Within r2SCAN+rVV10, SnPSe [#52] is found to have a density of 4.567 g/cm³, a mean distance to the nearest neighbour of 2.425 Å, a lattice constant a of 5.312 Å, a lattice constant b of 10.60 Å, a lattice constant c of 11.81 Å and a mean distance from the P site to its 3 nearest neighbours of 2.440 Å.
Within PBEsol+D3(BJ), 21H-carborundum is found to have a calculated band gap of 1.50 eV. In the lab, SiC (6H, P63mc) shows a band gap of 3.03 eV (300 K).
Within HSE12, NbAs (niobium monoarsenide) [#62] (at the lattice parameters of MoAs) is found to have a calculated band gap of 0.00 eV. As measured, unstrained NbAs (I41md) has a band gap of 0 eV (metallic, no gap).
Within r2SCANh, In<sub>3</sub>Al<sub>3</sub>P<sub>4</sub>As<sub>2</sub> [#156] is found to have a calculated smallest direct gap of 1.965 eV.
Within HSE06+D3, C<sub>6</sub>H<sub>14</sub>N<sub>4</sub>O<sub>4</sub>S<sub>2</sub> [#2] is found to have a calculated band gap of 3.64 eV.
the Ti-Co-Ni-Al compound TiCoNi<sub>2</sub>Al<sub>4</sub> [#123] was studied in LAK (remark: doubtful: it includes the strain energy of another functional's geometry), where its formation energy equals -0.42 eV/atom.
Within OFR2, Mg7Sn [P-6m2] is found to have a formation energy of -0.04 eV/atom.
TiSi2-type titanium digermanide (biaxially strained by +0.5% in the (010) plane) was studied in WC, where its density of states within about 0.2 eV of the Fermi level equals 0.374 states/eV per atom.
Within DFT (PBEsol), Zn<sub>3</sub>N<sub>2</sub> (trizinc dinitride) [#167] is found to have a lowest optical phonon at the zone centre (negative if imaginary) of 82.56 cm⁻¹.
Within DFT (PBEsol), Zr<sub>2</sub>MnIr<sub>2</sub>NiAl<sub>2</sub> [#115] is found to have a volume of 14.7 Å³/atom.
the Ni-Pt-Sn compound Ni<sub>7</sub>PtSn<sub>8</sub> [#164] was studied in SevenNet-0 (machine-learned potential), where its shear modulus (Hill average) equals 23.75 GPa, its Young's modulus (Hill average) equals 66.33 GPa, its elastic constant C11 equals 127.9 GPa, its elastic constant C12 equals 101.2 GPa, its elastic constant C13 equals 85.21 GPa and its elastic constant C33 equals 162.2 GPa.
the Ir-Fe compound Ir<sub>3</sub>Fe [#63] (biaxially strained by +1% in the (001) plane) was studied in DFT (PBEsol), where its density of states within about 0.4 eV of the Fermi level equals 1.072 states/eV per atom, its largest spin moment on one atom equals 2.372 μB, its energy relative to the unstrained cell equals 4.501 meV/atom and its mean in-plane stress, positive in tension equals 5.525 GPa.